Computed values

With r²SCAN+rVV10, we obtain for Ac2GeBr2 in R-3m a volume of 36.7 Å³ per atom. Calculations on Cs2CaTe2 in Ibam with DFT-r2SCAN yield a volume of 50.7 Å³ per atom. Experimentally, Li5GaO4 (Pbca) has a volume of 9.60 Å³/atom (diffraction). With DFT-r2SCAN, we obtain for Li5GaO4 (pentalithium gallate) in P-4m2 a volume of 9.6 Å³ per atom. With DFT-r2SCAN, we obtain for LaYCoMnO6 in P-1 a volume of 11.4 Å³ per atom. Calculations on Rb2CoO3 in Cmcm with r²SCAN+U yield a volume of 19.9 Å³ per atom. Calculations on Fe2BrF5 in Imm2 with r²SCAN+U yield a volume of 15.1 Å³ per atom. With r²SCAN+rVV10, we obtain for MgCdSe2 in R3m a volume of 27.2 Å³ per atom. With DFT-r2SCAN, we obtain for Y12Co5Cu2 in Imm2 a volume of 23.8 Å³ per atom. Calculations on Cu2NiFeO4 in P2/m with DFT-r2SCAN yield a volume of 10.8 Å³ per atom. Calculations on ZrTiTe in P4/nmm with r²SCAN+D4 yield a volume of 23.5 Å³ per atom. Calculations on VTcI6 in Cc with r²SCAN+rVV10 yield a volume of 36.0 Å³ per atom. In experiments on CsTi2Cl7 (P2/c), the volume is 26.16 Å³/atom (diffraction). With DFT-PBE, we obtain for CsTi2Cl7 in P2/c a volume of 28.5 Å³ per atom. With DFT-r2SCAN, we obtain for CuSi2P3 in Imm2 a volume of 17.9 Å³ per atom. With DFT-r2SCAN, we obtain for Ra2BiPaO6 in R-3 a volume of 18.0 Å³ per atom. With DFT-r2SCAN, we obtain for CsCo2Te2 in Cmmm a volume of 27.9 Å³ per atom. Calculations on Li7N2F in Cmcm with DFT-r2SCAN yield a volume of 10.7 Å³ per atom. Calculations on Zr6CoHgSe in P-6 with DFT-r2SCAN yield a volume of 20.2 Å³ per atom. With HSEsol, we obtain for Mg4CdS5 in I-4 a volume of 22.7 Å³ per atom. With DFT-r2SCAN, we obtain for RbCdIn2P3 in Ama2 a volume of 28.0 Å³ per atom. Calculations on CoSbO4 in P2/c with r²SCAN+U yield a volume of 10.0 Å³ per atom. With r²SCAN+U, we obtain for CoFe2RuO6 in R3 a volume of 10.4 Å³ per atom. Calculations on NaAlSBr2 in Ima2 with DFT-r2SCAN yield a volume of 28.0 Å³ per atom. With DFT-r2SCAN, we obtain for K2Mn2O3 in P2_1/c a volume of 15.6 Å³ per atom. With r²SCAN+U, we obtain for LaBi3Fe4O12 in R3 a volume of 12.4 Å³ per atom. Calculations on LiZnAsO3 in P-1 with DFT-r2SCAN yield a volume of 13.2 Å³ per atom. Calculations on Rb2NaAlAs2 in Ibam with DFT-PBE yield a volume of 30.0 Å³ per atom. Calculations on Sr3(CN2)NCl in P3m1 with DFT-r2SCAN yield a volume of 20.4 Å³ per atom. With DFT-HSE06, we obtain for Li6Ba10W5O28 in I-4 a volume of 14.5 Å³ per atom. Calculations on Ce3O5F2 in R-3m (without spin polarization) with DFT-r2SCAN yield a volume of 12.9 Å³ per atom. With DFT-PBE, we obtain for CsGaSe2 in I-42d a volume of 33.8 Å³ per atom. Calculations on Ti2MoTc in Fm-3m with DFT-r2SCAN yield a volume of 15.2 Å³ per atom. With DFT-r2SCAN, we obtain for Eu3TlC in Pm-3m a volume of 27.3 Å³ per atom.